Calculated properties

formula  symmetry  system  experiment  theory  remark  result
monoclinic Ga2O3  -  (001) in-plane biaxial strain of +1.5%  -  PBEsol  -  strain-induced change in total energy 4.052 meV per atom; mean in-plane stress σ_∥ (positive = tensile) 4.892 GPa
ordered MgSn0.5Si0.5O3  #146  -  -  rigid-ion Morse (force field)  without LO-TO splitting  highest phonon wavenumber at q = 0 (without LO–TO splitting) 830 cm^-1
Zn3Cd3SSe5  #156  -  -  Stillinger-Weber (force field)  -  arithmetic mean of the Voigt and Reuss shear moduli 32.42 GPa; Hill-averaged Young's modulus 82.96 GPa; elastic stiffness constant C11 114.7 GPa; elastic stiffness constant C12 43.10 GPa; elastic stiffness constant C13 36.19 GPa; elastic stiffness constant C33 105.6 GPa
K2AgInCl6  Fm-3m  -  -  revPBE+D3(BJ)  -  atomic volume 27.9 Å³ per atom
TiMgGeO5  #38  (100) in-plane biaxial strain of +1.5%  -  HSEsol  -  theoretical band gap 4.23 eV
WSSe  -  two-dimensional structure  -  PBEsol  -  lowest zone-centre optic mode frequency (negative when imaginary) 112.9 cm^-1
ordered Cd0.2Zn0.8Se  #119  ε = +1.6% along [110], all other strain components zero  -  Stillinger-Weber (force field)  -  strain-induced change in total energy 1.817 meV per atom; uniaxial tensile stress (negative in compression) 1.540 GPa
BN  #187  -  -  LDA (VWN)  doubtful: the k-points may have missed a band edge, or a crossing of bands  conduction-band effective mass 0.86 m0
SrPb2F6  #139  -  -  r2SCAN+rVV10  -  conduction-band effective mass 1.60 m0
PbAl2SrO6  #121  constrained to the SrAl2TiO6 lattice  -  PBE+U  -  theoretical band gap 0.16 eV
ordered Ge0.5Si0.5ZrO4  #44  -  -  PBE  -  formation energy -2.61 eV atom⁻¹
ScLuSi2O7  #12  C2-ordered, unlike-pair fraction 67%  -  WC  doubtful: it includes the strain energy of another functional's geometry  relative energy taking the C2 atomic ordering with 100% unlike-species pairs as zero 0.516 meV per atom
In5Al2P4As3  R3m  -  -  GFN1-xTB (tight binding)  -  incompressibility 61 GPa
B1 FeO  -  I4/mmm starting geometry  volume 10.12 Å³/atom (298 K, diffraction)  PBEsol  -  atomic volume 9.6 Å³ per atom
ZnPbK2As2  #187  constrained to the K2HgZnAs2 lattice  -  PBEsol  -  mean nearest-neighbour distance 2.852 Å; mean bond length between the Pb site and its 3 nearest neighbours 2.531 Å
NbLiO2  #194  (0001) in-plane biaxial strain of -0.5%  -  GW (G0W0 from PBE)  -  theoretical minimum direct energy gap 2.422 eV
AlB5N6  #187  -  -  PBE+D3(BJ)  -  atomic volume 9.9 Å³ per atom
ordered Ba0.5Sr0.5NbO3  #225  -  -  vdW-DF-cx  -  formation energy -3.18 eV atom⁻¹
zinc-blende Si0.5Ge0.5  #216  -  Si0.5Ge0.5 (diamond-type random alloy, Fd-3m): highest zone-centre phonon 490 cm⁻¹ (film, 300 K, Raman scattering)  PBEsol  without LO-TO splitting  highest phonon wavenumber at q = 0 (without LO–TO splitting) 407 cm^-1
Hf2Si3C5  R3m  -  -  LDA  -  average DOS within approximately ±0.2 eV of the Fermi level 0.269 states/eV per atom
ordered WGe0.5Si1.5  #65  at a pressure of 7.5 GPa  -  PET-OMAD-S (machine-learned potential)  -  atomic volume 13.3 Å³ per atom
Ni3Li3SiO8  #10  -  -  r2SCAN  -  largest single-site spin moment (m_max) 0.910 Bohr magnetons
AlV2  #136  (001) in-plane biaxial strain of -2.4%  -  r2SCAN  -  atomic volume 13.4 Å³ per atom
Ni2YB2C  #139  (001) in-plane biaxial strain of +1%  -  PET-OMat-S (machine-learned potential)  -  atomic volume 11.0 Å³ per atom
wurtzite ZnTe  P63mc  -  volume 27.59 Å³/atom (diffraction)  PBE  -  atomic volume 29.3 Å³ per atom
PtZrS4  #12  [001] axis strained uniaxially by +0.8%  -  PET-OMAD-S+D3(BJ) (machine-learned potential)  -  strain-induced change in total energy 0.312 meV per atom; uniaxial tensile stress (negative in compression) 0.736 GPa
PbGe7  P3m1  +1.2% uniaxial strain along [1-100]  -  PBE  -  average DOS within approximately ±0.2 eV of the Fermi level 0.146 states/eV per atom; uniaxial tensile stress (negative in compression) 0.987 GPa
Na3Co3TeO8  C2/m  -  -  r2SCAN  -  largest single-site spin moment (m_max) 2.950 Bohr magnetons
AlSnCoRu  #99  -  -  TPSS  -  average DOS within approximately ±0.2 eV of the Fermi level 0.298 states/eV per atom; mean carrier speed at the Fermi energy 5.239 10⁵ m/s; spin polarization around the Fermi energy 20.63 %; largest single-site spin moment (m_max) 0.593 Bohr magnetons
ZrO2  #60  -  ZrO2 (phase not stated): static permittivity 25  PBEsol  -  low-frequency dielectric constant 30.2
AuAg2Br3  #164  -  -  PBE  doubtful  average DOS within approximately ±0.2 eV of the Fermi level 0.035 states/eV per atom
Ni2PdFe  #160  -  -  MACE-MPA-0 (machine-learned potential)  -  elastic stiffness constant C44 74.73 GPa; ν_VRH 0.312; longitudinal sound velocity v_l (polycrystalline) 5.597 km/s; transverse elastic wave velocity in the polycrystal 2.924 km/s; Debye temperature from elastic constants 418.9 K